Mg2Si2P3Bi in C2 | PBEsol+D3 (remark: doubtful: it includes the strain energy of another functional's geometry) | formation energy per atom -0.26 eV/atom
Ca$_3$PdAl$_3$Ge$_2$ in P$\bar{6}$2m | MACE-MPA-0 (machine-learned potential) | K$_0$ 64 GPa
TiTaGe in I4/mmm | MACE-MPA-0 (machine-learned potential) (remark: without LO-TO splitting) | highest Γ-point phonon frequency 247 cm^-1
Be$_3$N$_2$ (triberyllium dinitride) in P6$_3$/mmc, -1.2% equibiaxial strain in (0001) | PET-OMAD-S (machine-learned potential) | lowest zone-center optical phonon frequency (negative if imaginary) 236.2 cm^-1
Hf$_2$TiSe$_3$Te$_3$ in P3m1 | rVV10 (remark: without LO-TO splitting) | highest Γ-point phonon frequency 246 cm^-1
ordered ZnZr$_{0.5}$Ti$_{0.5}$O$_3$ in R3 | DFT-r2SCAN | formation energy per atom -2.71 eV/atom
RbAgC$_2$ in P4/mmm | optB86b-vdW | calculated direct band gap 2.618 eV
Sc$_2$Se$_3$ (scandium sesquiselenide) in R$\bar{3}$c | DFT-PBEsol | elastic stiffness c13 54.92 GPa | elastic stiffness c33 113.1 GPa | elastic stiffness c44 37.89 GPa | VRH Poisson's ratio 0.317 | longitudinal acoustic velocity (polycrystalline average) 4.898 km s⁻¹ | polycrystalline transverse sound velocity 2.533 km s⁻¹
TiNi3Cu2 in P4/mmm | DFT-r2SCAN | crystallographic density D$_x$ 8.344 g/cm³ | mean nearest-neighbor separation 2.476 Å | a-axis length 2.992 Å | c lattice constant 7.803 Å | average distance from the Cu site to its 12 nearest neighbors 2.577 Å
NaSbTi$_2$O$_6$ in C2/m | DFT-r2SCAN | hole effective mass m$_h$* harmonically averaged over directions 1.208 mₑ
SnO2 in I-4 | DFT-PBEsol | calculated E$_g$ 2.26 eV [experiment: SnO2 (P42/mnm): band gap = 3.6 eV (300 K, optical)]
GeSi10C in P3m1, -0.75% biaxial strain in the (11-20) plane | DFT-r2SCAN | mean atomic volume 18.5 Å^3/atom